Computed values

According to rVV10, C14H14N4O4 in P-1 has a volume of 9.2 Å3/atom. Experiment gives C14H14N4O4 (P-1) a volume of 9.93 Å³/atom (298 K, diffraction). At the r²SCAN+rVV10 level, PtVMoS6 in Cm (at 1 gigapascals) shows a volume of 17.4 Å3/atom. At the DFT-r2SCAN level, La2NiGaO6 in C2/m (opposite spins on successive (010) layers) shows a volume of 11.7 Å3/atom. At the DFT-PBEsol level, Li3SbS4 in I4/mmm shows a volume of 17.2 Å3/atom.